First-principles data

We ran r2SCAN on CdO<sub>4</sub>Sn<sub>3</sub> (Pmm2) (remark: doubtful: it includes the strain energy of another functional's geometry) and found that its energy of formation is -1.26 eV per atom.

We ran PBE on AgCo (R-3m) and found that its energy of formation is 0.43 eV per atom.

When Cu2NiBi (Fm-3m) is calculated with SevenNet-l3i5 (machine-learned potential), the energy of formation is 0.30 eV per atom.

We ran PBEsol on N<sub>2</sub>TaW (P-6m2) and found that its energy of formation is -0.81 eV per atom.

We ran LDA on Mo<sub>3</sub>S<sub>8</sub>Ta (P-6m2) (remark: doubtful: it includes the strain energy of another functional's geometry) and found that its energy of formation is -1.21 eV per atom.

When ordered Ge<sub>1.5</sub>Si<sub>1.5</sub>N<sub>4</sub> (R3) is calculated with AM05 (remark: doubtful: it includes the strain energy of another functional's geometry), the energy of formation is -0.60 eV per atom.

We ran PBE on Li<sub>2</sub>PPbSb (P4mm) (remark: doubtful: it includes the strain energy of another functional's geometry) and found that its energy of formation is -0.15 eV per atom.

When Co<sub>2</sub>Ni<sub>2</sub>RuSi<sub>10</sub> (I4mm) is calculated with LAK (remark: doubtful: it includes the strain energy of another functional's geometry), the energy of formation is -0.20 eV per atom.

We ran MACE-MPA-0 (machine-learned potential) on CSZr<sub>2</sub> MAX phase (P6<sub>3</sub>/mmc) and found that its energy of formation is -1.38 eV per atom.

When In<sub>3</sub>Lu (Pm-3m) is calculated with r2SCAN (remark: doubtful: it includes the strain energy of another functional's geometry), the energy of formation is -0.43 eV per atom.

When ordered NaCl<sub>0.2</sub>Br<sub>0.8</sub> (I4/mmm) is calculated with r2SCAN (remark: doubtful: it includes the strain energy of another functional's geometry), the energy of formation is -1.93 eV per atom.

When Co<sub>3</sub>V (I4/mmm) is calculated with PBEsol, the energy of formation is -0.15 eV per atom.

We ran LAK on Ni2CuAl3 (P4mm) (remark: doubtful: it includes the strain energy of another functional's geometry) and found that its energy of formation is -0.38 eV per atom.

When ordered Hg<sub>0.5</sub>Cd<sub>0.5</sub>S<sub>0.5</sub>Te<sub>0.5</sub> (P3m1) is calculated with PBEsol, the energy of formation is -0.32 eV per atom.

When WMoSe6 (P21) is calculated with r2SCAN (remark: doubtful: it includes the strain energy of another functional's geometry), the energy of formation is -0.08 eV per atom.

When AsNbO<sub>4</sub> (Cmmm) is calculated with PBEsol (remark: doubtful: it includes the strain energy of another functional's geometry), the energy of formation is -1.86 eV per atom.

We ran r2SCAN on ordered In<sub>0.75</sub>Ga<sub>0.25</sub>Se (I-42m) and found that its energy of formation is -0.57 eV per atom.

We ran PET-OMat-S (machine-learned potential) on C<sub>2</sub>NbV (Imma) and found that its energy of formation is -0.43 eV per atom.

When ordered In<sub>0.5</sub>Ga<sub>0.5</sub>N (P3m1) is calculated with LDA, the energy of formation is -0.43 eV per atom.

When CdPbS<sub>2</sub> (P4/mmm) is calculated with r2SCAN, the energy of formation is -0.63 eV per atom.

We ran LDA on SeSnTeZn (P-6m2) (remark: doubtful: it includes the strain energy of another functional's geometry) and found that its energy of formation is -0.10 eV per atom.

We ran PBEsol on LiO<sub>3</sub>Ta (Pnma) and found that its energy of formation is -2.68 eV per atom. Experiment gives LiO3Ta (rhombohedral, R3c) a formation enthalpy of -1416 kJ/mol (powder, 298 K, oxide melt solution calorimetry with thermochemical cycle).

We ran PBE on ordered AlP<sub>0.6</sub>As<sub>0.4</sub> (R3m) and found that its energy of formation is -0.57 eV per atom.

We ran PBE+D3(BJ) on NiPtSe<sub>2</sub> (R3m) and found that its energy of formation is -0.21 eV per atom.

When BiNiO<sub>2</sub>S (P4mm) is calculated with r2SCAN+rVV10 (remark: doubtful: it includes the strain energy of another functional's geometry), the energy of formation is -0.88 eV per atom.

We ran PBE on AuHgLu<sub>6</sub> (Pm-3) and found that its energy of formation is -0.17 eV per atom.

When ordered Hf<sub>0.5</sub>Ti<sub>0.5</sub>Si<sub>2</sub> (F222) is calculated with PBE, the energy of formation is -0.51 eV per atom.

We ran vdW-DF-cx on Lu4AsPSe3 (P-6m2, #187) (remark: doubtful: it includes the strain energy of another functional's geometry) and found that its energy of formation is -1.29 eV per atom.

We ran PBE on CaF<sub>6</sub>Sr<sub>2</sub> (Immm) (remark: doubtful: it includes the strain energy of another functional's geometry) and found that its energy of formation is -3.92 eV per atom.

We ran r2SCAN on O<sub>4</sub>SiZr (P4/mmm) and found that its energy of formation is -2.47 eV per atom. As measured, O4SiZr (zircon, I41/amd) has a formation enthalpy of -2023.8 kJ/mol (298 K).

We ran r2SCAN on CdTi (R-3m) and found that its energy of formation is 0.10 eV per atom.

When ordered Sn<sub>0.5</sub>Ge<sub>2.5</sub>V<sub>2</sub> (I-4) is calculated with LDA (remark: doubtful: it includes the strain energy of another functional's geometry), the energy of formation is 0.16 eV per atom.